At the DFT (r2SCAN) level, the (10-17) surface of Ag4SnP10 (R3m) (remark: perhaps lowered by a distortion) shows a surface energy of 0.59 J/m².
At the DFT (r2SCAN) level, Ni4PdPt3 (P4mm) shows a bulk modulus of 223 GPa.
According to DFT (r2SCAN), alpha-thorium silicate has a shear modulus of 61 GPa and a Young's modulus of 164 GPa.
Measurements on SnNb2O6 (C2/c) find an optical gap of 2.33 eV (roughly, with about 2.45 eV in most powders from a flux, at an unstated temperature, by diffuse reflectance). According to hybrid DFT (HSE06), foordite (tin niobate) has a calculated band gap of 2.66 eV.
According to r2SCAN+rVV10, monoclinic In2Zn3Te6 (C2) has a shear modulus of 20 GPa and a Young's modulus of 51 GPa.
At the r2SCAN+rVV10 level, tetragonal Ga3ZnAc (I4mm) shows a shear modulus of 44 GPa and a Young's modulus of 111 GPa.
According to DFT (r2SCAN), BaLa2MgO5 (I4/mcm) has a bulk modulus of 114 GPa.
According to DFT (r2SCAN), monoclinic In2Sc3Te6 (C2/m) has a bulk modulus of 33 GPa.
According to DFT (r2SCAN), the (3 1 -2) face of monoclinic Zr4N5 (C2/m) has a surface energy of 1.36 J/m².
According to DFT (r2SCAN), Ti10VBi5 (I422) has a magnetic moment of 0.00 μB per atom.
At the DFT (r2SCAN) level, an interstitial nitrogen atom in orthorhombic Ti2Ge3Si (C222_1) shows a binding energy of one added N atom of -0.71 eV, a volume that one added N atom takes up of 9.2 Å³ and a change of the cell's net moment with one N atom added of 0.00 μB.
According to DFT (r2SCAN), the (21-32) face of hexagonal Ti5Si3C (P6_3/mcm) has a work function of 3.69 eV.
According to revTPSS, Mg2Pt6B (P4/mmm) has a magnetic moment of 0.00 μB per atom.
According to hybrid DFT (HSE06), cubic Pb2Rb2O3 (I2_13) has a calculated band gap of 2.48 eV.
At the the study of a defect in DD-RSH-CAM (with r2SCAN's lattice and size correction) level, O vacancy in Na2HoMoO4(PO4) (Ibca) (remark: 4f levels left out) shows an anion vacancy's donor level below the conduction-band bottom, by DD-RSH-CAM of 2.74 eV.
At the DFT (r2SCAN) level, the (1 1 -2) face of monoclinic Pd7Te3 (C2/m) shows an adsorption energy of O by r2SCAN of 1.71 eV, an adsorption energy of CO by r2SCAN of -1.59 eV and an adsorption energy of O less that of CO by r2SCAN of 3.308 eV.